Simulation summary

compound, symmetry, system, measured, method, mean atomic volume [Å³ per atom]
HfSnS₄, C2/m, under biaxial strain of -1.5% in the (100) plane, -, r2SCAN+D3(BJ), 22
C3Cl3N3, C2/c, -, C3Cl3N3 (Pmmn): volume = 21.63 Å³/atom (diffraction), SevenNet-0+D3(BJ) (machine-learned potential), 17
CsNa₂As, R3m, -, -, mBEEF, 37
C₁₀H₁₀Fe, P2₁/c, external pressure of 4 GPa, -, rVV10, 8
C₂₂I₁₄, C2/m, -, -, PET-MAD-S 1.6+D3(BJ) (machine-learned potential), 24
Co₂Au₂CuSb, P-6m2, -, -, SevenNet-l3i5 (machine-learned potential), 15
SnO₂ (tin dioxide), P6₃/mmc, -, SnO2 (P42/mnm): volume = 11.92 Å³/atom (diffraction), r²SCAN, 29
Sc₂Se₃ (scandium(III) selenide), Fddd, under biaxial strain of -2% in the (001) plane, -, HSE, 24